First-principles data

[r²SCAN] tetragonal YSc₂InN₄ in P4/mmm, #123: lattice parameter along the a axis = 4.659 Å, lattice parameter c = 4.668 Å, D_calc = 5.730 g/cm^3, mean NN distance = 2.329 Å, distance from indium to the closest atom in its first coordination shell = 2.329 Å, longest In–neighbour distance in the first coordination sphere = 2.334 Å
[r2SCAN+D3(BJ)] monoclinic BiSbSe₂Te in P2₁/m, #11, at p = 2 GPa: lattice parameter along the a axis = 7.160 Å, b-axis length = 4.127 Å, lattice parameter c = 9.922 Å, D_calc = 7.187 g/cm^3, mean NN distance = 2.817 Å, distance from antimony to the closest atom in its first coordination shell = 2.670 Å
[r²SCAN] rutile SnO2 in P42/mnm: lattice parameter along the a axis = 4.766 Å, lattice parameter c = 3.208 Å, D_calc = 6.869 g/cm^3, mean NN distance = 2.062 Å, distance from oxygen to the closest atom in its first coordination shell = 2.062 Å, longest O–neighbour distance in the first coordination sphere = 2.070 Å [experimental value: a = 4.738, c = 3.187 Å (cassiterite), density = 7 g/cm³ (tetragonal)]
[r²SCAN] orthorhombic HfTiNi₂W₂ in Imm2, #44: lattice parameter along the a axis = 4.991 Å, b-axis length = 4.998 Å, lattice parameter c = 7.383 Å, D_calc = 12.83 g/cm^3, mean NN distance = 2.613 Å
[PBEsol] monoclinic HfRh in P2₁/m, #11: lattice parameter along the a axis = 3.119 Å, b-axis length = 4.434 Å, lattice parameter c = 5.166 Å, D_calc = 13.57 g/cm^3, mean NN distance = 2.651 Å, average nearest-neighbor distance around Hf (CN = 12) = 2.987 Å
[r²SCAN] hexagonal Ta₂Nb₂VN₅ in P6̄m2, #187: lattice parameter along the a axis = 2.913 Å, lattice parameter c = 14.16 Å, D_calc = 10.67 g/cm^3, mean NN distance = 2.188 Å
[r²SCAN] monoclinic K₂CaCd₂Te₄ in C2/m, #12: lattice parameter along the a axis = 17.19 Å, b-axis length = 4.560 Å, lattice parameter c = 8.586 Å, D_calc = 4.477 g/cm^3, mean NN distance = 3.033 Å, cell angle beta (conventional cell) = 109.8 °
[PBEsol] trigonal SrRuIrSe₆ in P312, #149: lattice parameter along the a axis = 6.867 Å, lattice parameter c = 4.970 Å, D_calc = 6.994 g/cm^3, mean NN distance = 2.537 Å
[r²SCAN] cubic TiRuCoGa in F4̄3m, #216, at p = 8 GPa: lattice parameter along the a axis = 5.855 Å, D_calc = 9.187 g/cm^3, mean NN distance = 2.535 Å, distance from gallium to the closest atom in its first coordination shell = 2.535 Å, longest Ga–neighbour distance in the first coordination sphere = 2.535 Å, ΔV/V_0 = -3.313 %
[r²SCAN] PbTiO3 in P21/m, +1.5% biaxial strain in the (100) plane: lattice parameter along the a axis = 6.157 Å, b-axis length = 3.898 Å, lattice parameter c = 6.778 Å, D_calc = 6.475 g/cm^3, mean NN distance = 1.917 Å, distance from oxygen to the closest atom in its first coordination shell = 1.761 Å [experimental value: unstrained PbTiO3 (P4mm): density = 7.94 g/cm³]
[r²SCAN] monoclinic lanthanum niobate, -2% isotropic strain within the (010) plane: lattice parameter along the a axis = 7.252 Å, b-axis length = 11.77 Å, lattice parameter c = 5.135 Å, D_calc = 5.988 g/cm^3, mean NN distance = 1.962 Å, distance from oxygen to the closest atom in its first coordination shell = 1.848 Å [experimental value: LaNbO4 (C2/c): a = 7.358, b = 11.538, c = 5.213 Å (single crystal, single-crystal X-ray diffraction, on the paper's own axes); unstrained LaNbO4 (monoclinic, C2/c): density = 5.906 g/cm³ (powder, X-ray density, XRD unit cell)]
[r²SCAN] rhombohedral BaAlGaB₂O₇ in R3, #146: lattice parameter along the a axis = 5.033 Å, lattice parameter c = 25.01 Å, D_calc = 3.339 g/cm^3, mean NN distance = 1.564 Å, distance from gallium to the closest atom in its first coordination shell = 1.747 Å, longest Ga–neighbour distance in the first coordination sphere = 1.858 Å